Within DFT (r2SCAN), theta-Al2O3 (C2/m) is found to have an average total dielectric constant (electronic + ionic) of 8.2, an average polar phonon energy of 99 meV and an average phonon energy of 62 meV. Measurements on Al2O3 (R-3c) find a static permittivity of 9.9 (ceramic, 99% alumina).
Within DFT (r2SCAN), Ga4Sb3As (I-42m) is found to have an average total dielectric constant (electronic + ionic) of 15.9, an average polar phonon energy of 30 meV and an average phonon energy of 19 meV. Measurements on GaAs0.25Sb0.75 (alloy) find a static permittivity of 13.6 (film, 77 K, spectral thermal emittance).
MgMoN2 (P63/mmc) was studied in DFT (r2SCAN), where its average total dielectric constant (electronic + ionic) equals 15.2, its average polar phonon energy equals 67 meV and its average phonon energy equals 57 meV.
Within DFT (r2SCAN), orthorhombic BeSiN2 (Pna21) is found to have an average total dielectric constant (electronic + ionic) of 8.5, an average polar phonon energy of 127 meV and an average phonon energy of 78 meV.
Within DFT (r2SCAN), antifluorite Na2Se (Fm-3m) is found to have an average total dielectric constant (electronic + ionic) of 6.3, an average polar phonon energy of 28 meV and an average phonon energy of 18 meV.
Within DFT (r2SCAN), In2S3 (Cc) is found to have an average total dielectric constant (electronic + ionic) of 10.0, an average polar phonon energy of 28 meV and an average phonon energy of 24 meV. In the lab, In2S3 (I41/amd) shows a static permittivity of 13.5.
Within DFT (r2SCAN), Ba4Te2SeS (P2/m) is found to have an average total dielectric constant (electronic + ionic) of 12.1, an average polar phonon energy of 22 meV and an average phonon energy of 12 meV.
SnS2 (Fd-3m) was studied in DFT (r2SCAN), where its average total dielectric constant (electronic + ionic) equals 12.5, its average polar phonon energy equals 33 meV and its average phonon energy equals 26 meV. Experiment gives SnS2 (P-3m1) a static permittivity of 6.2 (along c).
Within DFT (r2SCAN), Li7TaO6 (R3) is found to have an average total dielectric constant (electronic + ionic) of 11.7, an average polar phonon energy of 83 meV and an average phonon energy of 52 meV.
Within DFT (r2SCAN), BaYCuTe3 (Cmcm) is found to have an average total dielectric constant (electronic + ionic) of 15.4, an average polar phonon energy of 18 meV and an average phonon energy of 13 meV.
andalusite (Al2SiO5) was studied in DFT (r2SCAN), where its average total dielectric constant (electronic + ionic) equals 6.9, its average polar phonon energy equals 96 meV and its average phonon energy equals 66 meV. When Al2SiO5 (Pnnm) is measured, the static permittivity is 6.9 (andalusite, 298 K).
CaMg5S6 (C2/m) was studied in DFT (r2SCAN), where its average total dielectric constant (electronic + ionic) equals 15.5, its average polar phonon energy equals 47 meV and its average phonon energy equals 27 meV.
Within DFT (r2SCAN), TiRhBi (F-43m) is found to have an average total dielectric constant (electronic + ionic) of 28.9, an average polar phonon energy of 31 meV and an average phonon energy of 20 meV.
BaCuSi2P3 (P21/m) was studied in DFT (r2SCAN), where its average total dielectric constant (electronic + ionic) equals 15.4, its average polar phonon energy equals 22 meV and its average phonon energy equals 30 meV.
Within DFT (r2SCAN), Zn2SnSiAs4 (I-4) is found to have an average total dielectric constant (electronic + ionic) of 14.1, an average polar phonon energy of 31 meV and an average phonon energy of 23 meV.
zinc-blende GaSb (F-43m) was studied in DFT (r2SCAN), where its average total dielectric constant (electronic + ionic) equals 16.3, its average polar phonon energy equals 29 meV and its average phonon energy equals 18 meV. Experimentally, it has a static permittivity of 15.7 (300 K).